Formula, Symmetry, Case, Theory, Remark, Result, experiment
monoclinic Bi₂Se₃, C2/m, -, rVV10, -, highest zone-centre vibration of the computed cell 169.3 cm⁻¹, -
tetragonal Ta₂ZrHfGe₂, I4mm, -, optB88-vdW, -, density of states within about 0.2 eV of the Fermi level 0.473 states/eV per atom, -
monoclinic Ag₆AsPS₈, Pm, -, DFT-LDA, -, calculated band gap 0.43 eV, -
orthorhombic PbSnCaTe₃, Imm2, -, DFT (PBEsol), -, volume 32.2 Å³ per atom, -
zinc-blende HgS, -, -, BLYP, without LO-TO splitting, top optical phonon 134 cm⁻¹, "HgS (F-43m): highest zone-centre phonon = 177 cm⁻¹ (film, optical spectra)"
cubic CoSbS, P2₁3, -, DFT-LDA, -, calculated smallest direct gap 0.766 eV, "CoSbS (Pbca): optical gap = 0.62 eV (roughly, below 200 K, by extrapolating the optical absorption edge, on a single crystal)"
Ga3Al2Bi3Sb2, C2, +2.4% biaxial strain in the (001) plane, r2SCAN meta-GGA, -, "energy relative to the unstrained cell 9.221 meV/atom; mean in-plane stress, positive in tension 1.980 GPa", -
hexagonal TiN, P6̄m2, on the lattice of MoN, DFT (PBEsol), -, lowest optical phonon at the zone centre (negative if imaginary) 420.3 cm⁻¹, -
RbKGaF5, Pmmm, -, DFT (PBEsol), -, bulk modulus 25 GPa, -
cubic Sn₃AlPd₂, Pn3̄m, -, HSE06 hybrid DFT, doubtful, density of states within about 0.4 eV of the Fermi level 0.337 states/eV per atom; energy of mixing from PdAl2 and PdSn2 in the Fm-3m structure 24.65 meV/atom, -
tetragonal ZnAgY₄, P4/mmm, -, SCAN+rVV10, -, volume 26.6 Å³ per atom, -
orthorhombic AuMgBa₂, Amm2, -, OFR2, -, energy of formation -0.37 eV per atom, -
Pt2Au, I4/mmm, -, r2SCAN meta-GGA, -, resistivity at 300 K 12.7 μΩ cm, -
monoclinic Y₂Si₂S₇, C2/m, -, BEEF-vdW, -, energy of formation -1.24 eV per atom, -
monoclinic Sc₄O₄I₃Br, Cm, -, r2SCAN+D3(BJ)-ATM, -, hole mass (harmonic mean over directions) 0.698 m_e, -
trigonal AlBP₂, P3m1, at 3 GPa, rSCAN, -, volume 15.5 Å³ per atom, -